Calculated properties

Calculations on BaRh<sub>6</sub>Si<sub>4</sub> (P-6m2) with r2SCAN+SOC yield a calculated E<sub>gap</sub> of 0.00 eV.
With LDA, we obtain for ordered Fe<sub>3</sub>Sn<sub>0.5</sub>Si<sub>0.5</sub> (P4/mmm) a net spin moment of 1.30 μB/atom.
Calculations on chalcopyrite magnesium germanium diarsenide with Hartree-Fock yield a lowest ω<sub>opt</sub>(Γ) (< 0 if imaginary) of 105.2 cm^-1.
Calculations on Cd2Zn3S4Se (Imm2) with PET-OMat-S (machine-learned potential) yield a ΔH<sub>f</sub> of -0.72 eV/atom.
Calculations on Rb<sub>2</sub>S<sub>4</sub>ScY (P-3m1) (on the lattice of Cs2YScS4) with HSE06 yield a calculated E<sub>gap</sub> of 3.02 eV.
With WC, we obtain for niobium monoarsenide (P4/nmm) a calculated E<sub>gap</sub> of 0.00 eV. Measurements on NbAs (I41md) find a band gap of 0 eV (a metal, no gap).
With HSE06, we obtain for NBT (Imm2) (remark: doubtful: this method may have relaxed the cell to another structure than the given one) a cell volume per atom of 12.0 A^3/atom.
Calculations on Ga<sub>2</sub>MoTi<sub>2</sub> (C2/m) with PBEsol (remark: without LO-TO splitting) yield a highest phonon wavenumber at q = 0 (without LO–TO splitting) of 276 cm^-1.
Calculations on C<sub>7</sub>Mo<sub>2</sub>Si<sub>2</sub>Ti<sub>3</sub> (R3m) (-2.25% biaxial strain in the (0001) plane, other dimensions held) with r2SCAN yield a lowest ω<sub>opt</sub>(Γ) (< 0 if imaginary) of 20.17 cm^-1.
Calculations on VWCN (Pmn21) with HSE06 (remark: doubtful: it includes the strain energy of another functional's geometry) yield a ΔH<sub>f</sub> of -0.65 eV/atom.
With optB88-vdW, we obtain for strontium monotelluride (P6<sub>3</sub>/mmc) (at 1.5 GPa) a calculated direct gap E<sub>g</sub>,dir of 2.109 eV. When SrTe (Fm-3m) at ambient pressure is measured, the smallest direct gap is 3.6 eV (optical spectroscopy).
With SG4, we obtain for BBa<sub>2</sub>BrN<sub>2</sub> (R-3m) a cell volume per atom of 24.7 A^3/atom.
Calculations on Ge<sub>2</sub>SiTi<sub>3</sub>Zr<sub>3</sub> (P-62m) with PET-OMat-S (machine-learned potential) yield a C44 of 90.82 GPa, a VRH Poisson's ratio of 0.269, a polycrystalline longitudinal sound velocity of 5.996 km s⁻¹, a transverse sound velocity v<sub>t</sub> of the polycrystalline aggregate of 3.369 km s⁻¹ and a Debye characteristic temperature from elastic data of 425.4 K.
Calculations on YAgSe2 (P-3m1) with PET-OMAD-S+D3(BJ) (machine-learned potential) (remark: without LO-TO splitting) yield a highest phonon wavenumber at q = 0 (without LO–TO splitting) of 216 cm^-1.
Calculations on HfO<sub>8</sub>Sn<sub>3</sub> (Immm) with r2SCAN yield a density ρ of 7.494 g/cm3, an average nearest-neighbour interatomic distance of 2.064 Å, an a of 6.417 Å, a lattice parameter b of 6.752 Å, a c lattice constant of 6.777 Å and a ⟨d⟩ from the Hf site to its 6 NNs of 2.081 Å.
Calculations on ordered Hg<sub>0.25</sub>Zn<sub>0.75</sub>S<sub>0.75</sub>Te<sub>0.25</sub> (R3m) (-1.6% uniaxial strain along [1-100]) with Stillinger-Weber (force field) (remark: without LO-TO splitting) yield a highest phonon wavenumber at q = 0 (without LO–TO splitting) of 456 cm^-1.
With LDA, we obtain for Mg2Cd3HgSe6 (P3m1) a ΔH<sub>f</sub> of -0.68 eV/atom.
Calculations on AlTi<sub>2</sub>W (P4/mmm) with PBEsol yield a ΔH<sub>f</sub> of -0.29 eV/atom.
With WC, we obtain for Al<sub>4</sub>CuRh<sub>3</sub> (Pmmm) a density of electronic states g(E) within roughly 0.2 eV on either side of the Fermi level of 0.392 states/eV per atom.
Calculations on L10 FeNi (P4/mmm) (-1.5% uniaxial strain along [100]) with MACE-MPA-0 (machine-learned potential) yield a cell volume per atom of 11.3 A^3/atom. Experimentally, unstrained FeNi (P4/mmm) has a volume of 11.49 Å³/atom (diffraction).
Calculations on MoSe<sub>4</sub>V (P-6m2) with LDA (remark: doubtful) yield a ΔH<sub>f</sub> of -0.73 eV/atom.
With r2SCAN+D3(BJ), we obtain for AgIn3P2Se2 (P-4m2) (remark: doubtful: it includes the strain energy of another functional's geometry) a ΔH<sub>f</sub> of -0.42 eV/atom.
With SevenNet-0 (machine-learned potential), we obtain for Ag<sub>2</sub>LaSb<sub>2</sub>Zr (P-3m1) a cell volume per atom of 24.2 A^3/atom.
With LDA, we obtain for half-Heusler LuNiSb (F-43m) a cell volume per atom of 19.2 A^3/atom. As measured, LuNiSb (F-43m) has a volume of 20.04 Å³/atom (diffraction).